DFT results

evGW0@r2SCAN run on RbK2BiI6 in R3 finished: calculated largest gap near E_F = 5.298 eV, calculated energy gap between occupied and unoccupied states = 5.298 eV
hybrid DFT (HSE06) run on TiTa2Nb6 in C2/m finished: calculated band gap = 0.00 eV
DFT (PBEsol) run on Cd2SSe in Pmm2, neutral vacancy on the Cd sublattice (V_Cd) (site 6 of 6), 32-atom simulation cell finished: calculated largest gap near E_F = 0.742 eV, calculated energy gap between occupied and unoccupied states = 0.000 eV
hybrid DFT (HSE06) run on InGa3Al8As12 in Cm (remark: doubtful: it includes the strain energy of another functional's geometry) finished: E_mix (ref. InAl2As3 and GaAl2As3, both Imm2) = 2.218 meV atom⁻¹
r2SCAN+rVV10 run on lithium cobalt phosphate in C2/c, neutral vacancy on the O sublattice (V_O) (3-fold site), pure-element reservoirs, 42-atom supercell finished: formation energy E_f = 4.93 eV
optB88-vdW run on L12 VRh3, Ti replacing vanadium (Ti_V), with 25% titanium finished: mean density of states in a window of roughly ±0.4 eV centred on E_F = 0.745 states/eV per atom
DFT (r2SCAN) run on Fe9PtPd2 in P-3m1, (0001) surface plane, t_film = 19.1 Å finished: calculated band gap = 0.00 eV
DFT (r2SCAN) run on CaCo2Si2 in I4/mmm, (100) surface plane, t_film = 11.5 Å finished: electron work function = 4.08 eV
sX-LDA run on Cs2AgIrCl6 in Fm-3m, (110) surface plane, t_film = 10.7 Å finished: calculated band gap = 1.50 eV
SOGGA11 run on Zr4CN3 in P4/mmm, S replacing C (S_C), sublattice concentration 1/4 finished: ΔE_sub = 0.79 eV
DFT (r2SCAN) run on Bi5Sb3O14 in P-1 finished: ρ = 8.002 g cm⁻³, nearest-neighbor distance averaged over all atoms = 2.050 angstrom, cell parameter a = 6.668 angstrom, lattice constant b = 7.189 angstrom, lattice parameter c = 7.661 angstrom, mean Bi–neighbor distance (3 nearest neighbors) = 2.205 angstrom
hybrid DFT (HSE06) run on V3C2Si in P6_3/mmc, Al replacing Si (Al_Si), sublattice concentration 1/8 (remark: doubtful: it includes the strain energy of another functional's geometry) finished: ΔE_sub = -0.37 eV
DFT (r2SCAN) run on YNiIn in P-62m, (10-10) surface, 12.7 Å film finished: nearest-neighbor distance averaged over all atoms = 2.731 angstrom, slab thickness d between the centres of the outermost atoms = 11.20 angstrom, minimum distance between any two atoms = 2.646 angstrom
SCAN+rVV10 run on TiWO3 in C2/m, (100) surface plane, t_film = 10.4 Å finished: mean density of states in a window of roughly ±0.2 eV centred on E_F = 0.491 states/eV per atom
DFT (r2SCAN) run on Ti2TaNb8, slab cut parallel to the (001) plane, thickness ≈ 12 Å, indices referred to the ordered cell, Zr substituted for the outermost Nb finished: mean density of states in a window of roughly ±0.2 eV centred on E_F = 1.368 states/eV per atom
AM05 run on cubic Rb3Bi in Fm-3m finished: V/N = 45.8 Å³/atom
HSE06+D3 run on AsSe2 in C2/m, sheet, 3 layers finished: calculated minimum direct band gap = 1.589 eV
hybrid DFT (HSE06) run on In3AsS2 in Immm, neutral interstitial H (H_i), 30-atom simulation cell finished: mean density of states in a window of roughly ±0.4 eV centred on E_F = 0.213 states/eV per atom
OFR2 run on BiPTe3 in C2/m (remark: doubtful: it includes the strain energy of another functional's geometry) finished: E_f = -0.02 eV per atom
HISS run on Au3Ag2In in Pmmn finished: mean density of states in a window of roughly ±0.4 eV centred on E_F = 0.224 states/eV per atom
PET-MAD-S 1.6 (machine-learned potential) run on Nb6AsPS12 in Pm finished: V/N = 18.7 Å³/atom
r2SCAN-L run on LaAu2Zn2 in I4/mmm, neutral vacancy on the La sublattice (V_La), pure-element reservoirs, 25-atom supercell (remark: doubtful: it includes the strain energy of another functional's geometry) finished: formation energy E_f = 3.31 eV
DFT (r2SCAN) run on Ni6ZnGa8 in R-3, (10-11) surface plane, t_film = 11.1 Å finished: electron work function = 4.61 eV
r2SCAN+rVV10 run on ZrTi2NbN4 in P4mm, Hf replacing Ti (Hf_Ti) (site 1 of 2), sublattice concentration 1/8 finished: mean density of states in a window of roughly ±0.4 eV centred on E_F = 0.418 states/eV per atom
DFT (r2SCAN) run on SrHfP2 in R3m finished: cell parameter a = 3.879 angstrom, lattice parameter c = 21.16 angstrom
hybrid DFT (HSE06) run on Ta2AgCuAl2 in Pm, Sc replacing Ta (Sc_Ta) (next to 2 Ag, 7 Al, 3 Cu and 4 Ta), sublattice concentration 1/12 finished: mean density of states in a window of roughly ±0.4 eV centred on E_F = 0.474 states/eV per atom
r2SCAN+rVV10 run on Hf4S5Te3 in Pm, neutral vacancy on the S sublattice (V_S) (site 1 of 5), pure-element reservoirs, 24-atom supercell (remark: doubtful: it includes the strain energy of another functional's geometry) finished: formation energy E_f = 4.62 eV
rev-vdW-DF2 run on rock-salt tantalum carbide in Fm-3m, (001) surface plane, t_film = 6.7 Å finished: electron work function = 3.82 eV; vs experiment: work function 4.3 eV ((001) face, experiment quoted from Aizawa)
hybrid DFT (HSE06) run on ScAgZrS4 in Imma, neutral vacancy on the Ag sublattice (V_Ag), 28-atom simulation cell finished: calculated largest gap near E_F = 1.509 eV, calculated energy gap between occupied and unoccupied states = 0.000 eV
hybrid DFT (HSE06) run on ScZr2Zn5 in I4/mmm, (100) surface plane, t_film = 4.4 Å finished: calculated band gap = 0.00 eV
PET-OMAD-S (machine-learned potential) run on Be2Cd2Sn3PbAs8 in C2 finished: K_0 = 56 GPa
DFT (r2SCAN) run on CoGeTe in Pbca, neutral vacancy on the Co sublattice (V_Co), pure-element reservoirs, 24-atom supercell finished: formation energy E_f = 1.89 eV